{"compound": "CdZnSeTe", "space_group": "R3m", "system": "-2.4% biaxial strain in the (10-10) plane", "method": "DFT (LDA)", "volume [Å³ per atom]": 26}
{"compound": "W4S3Se5", "space_group": "Cm", "system": "Cm order with 45% unlike pairs", "method": "GFN1-xTB (tight binding)", "energy relative to the Cm order with 50% unlike pairs [meV/atom]": 1.251}
{"compound": "MgZn5S4Te2", "space_group": "P3m1", "method": "HSE06@PBE", "calculated band gap [eV]": 1.0}
{"compound": "Ba₃ZrTi₂O₉", "space_group": "P4/mmm", "system": "-3.6% biaxial strain in the (001) plane", "method": "rigid-ion Morse (force field)", "energy relative to the unstrained cell [meV/atom]": 36.90, "mean in-plane stress, positive in tension [GPa]": -13.02}
{"compound": "VSiC₂", "space_group": "P3m1", "method": "DFT-PBEsol", "energy of formation [eV per atom]": 0.1}
{"compound": "LuY₂O₄Cl", "space_group": "P4/mmm", "method": "PET-OMAD-S (machine-learned potential)", "volume [Å³ per atom]": 16}
{"compound": "PtPdSi", "space_group": "P3m1", "system": "+1.5% shear strain between [1-100] and [0001]", "method": "DFT-PBE", "density of states within about 0.2 eV of the Fermi level [states/eV per atom]": 0.284, "energy relative to the unstrained cell [meV/atom]": 0.893, "shear stress [GPa]": 1.234}
{"compound": "Sc₃BTl", "space_group": "Pm3̄m", "method": "DFT-PBEsol", "remark": "doubtful: differences from other cells or methods may come from unequal k-meshes, smearings or other settings", "shear modulus (Hill average) [GPa]": 58.64, "Young's modulus (Hill average) [GPa]": 142.3, "elastic constant C11 [GPa]": 174.5, "elastic constant C12 [GPa]": 36.69, "elastic constant C44 [GPa]": 52.64, "Poisson's ratio (Hill average)": 0.213}
{"compound": "BaPbZr₂O₆", "space_group": "Pmm2", "system": "+3% biaxial strain in the (001) plane, other dimensions held", "method": "PW91", "remark": "doubtful", "hole mass (harmonic mean over directions) [m_e]": 1.652}
{"compound": "HfWAl", "space_group": "P-6m2", "method": "PET-OMat-S (machine-learned potential)", "volume [Å³ per atom]": 18}
{"compound": "tetragonal PbTiO3", "space_group": "P4mm", "system": "-0.8% biaxial strain in the (001) plane", "method": "GW (G0W0 from PBE)", "calculated band gap [eV]": 3.3}
{"compound": "RuAs₂", "space_group": "Pnnm", "system": "on the lattice of FeAs2", "method": "HSEsol", "calculated band gap [eV]": 0.9, "expt.": "unstrained RuAs2 (Pnnm): band gap 0.8 eV (powder, 300 K, optical reflectance)"}
{"compound": "Sb2SeTe2", "space_group": "R3m", "system": "+1.6% biaxial strain in the (0001) plane, other dimensions held", "method": "PBE+D4", "energy relative to the unstrained cell [meV/atom]": 5.177, "mean in-plane stress, positive in tension [GPa]": 1.648}
{"compound": "orthorhombic GeS", "space_group": "Pnma", "system": "-0.5% biaxial strain in the (100) plane", "method": "rev-vdW-DF2", "lattice constant a [Å]": 10.58, "lattice constant b [Å]": 3.667, "lattice constant c [Å]": 4.256, "density [g/cm³]": 4.210, "mean distance to the nearest neighbour [Å]": 2.462, "shortest distance from S to its first shell of neighbours [Å]": 2.462, "expt.": "GeS (orthorhombic layered, Pnma): a = 10.494, b = 3.642, c = 4.305 Å (single crystal, 300 K, single-crystal XRD, on the paper's own axes); unstrained GeS (Pnma): density 4.24 g/cm³ (single crystal, 298 K)"}
{"compound": "WMoO₆", "space_group": "Imma", "system": "-0.5% biaxial strain in the (100) plane", "method": "DFT (r2SCAN)", "calculated smallest direct gap [eV]": 0.487}
{"compound": "SnPtS₂Se₂", "space_group": "Pm", "system": "at 4 GPa", "method": "hybrid DFT (HSE06)", "remark": "doubtful: the step to a band edge, which was taken from another method's bands, may not hold here", "calculated smallest direct gap [eV]": 0.498}
{"compound": "Sc2BC2", "space_group": "I4/mmm", "method": "DFT-PBE", "energy of formation [eV per atom]": -0.6}
{"compound": "Mg₂STe", "space_group": "P4/mmm", "system": "at 4 GPa", "method": "DFT-PBEsol", "remark": "doubtful", "hole mass (harmonic mean over directions) [m_e]": 0.353}
{"compound": "titanite-type MnSi₂O₅", "method": "PBE+U", "volume [Å³ per atom]": 10}
{"compound": "HfPdSi", "space_group": "Pnma", "system": "at 15 GPa", "method": "DFT-PBE", "volume [Å³ per atom]": 15, "expt.": "HfPdSi (Pnma) at ambient pressure: volume 16.05 Å³/atom (diffraction)"}
{"compound": "TiN", "system": "+2% biaxial strain in the (110) plane", "method": "DFT-PBEsol", "density [g/cm³]": 5.356, "mean distance to the nearest neighbour [Å]": 2.114, "shortest distance from N to its first shell of neighbours [Å]": 2.114, "longest distance from N to its first shell of neighbours [Å]": 2.147, "strain normal to the (110) plane [%]": -1.189, "expt.": "unstrained TiN (Fm-3m): density 5.43 g/cm³ (theoretical density)"}
{"compound": "tetragonal FeSi₂", "method": "MACE-MPA-0 (machine-learned potential)", "volume [Å³ per atom]": 13, "expt.": "volume 12.47 Å³/atom (diffraction)"}
{"compound": "PtTe₂", "system": "free-standing 2D crystal", "method": "DFT-PBEsol", "remark": "without LO-TO splitting", "top optical phonon [cm⁻¹]": 182}
{"compound": "Cd₂Bi₂Te₅", "space_group": "P3̄m1", "system": "+0.75% uniaxial strain along [1-100]", "method": "DFT (LDA)", "remark": "doubtful", "density of states within about 0.2 eV of the Fermi level [states/eV per atom]": 0.075}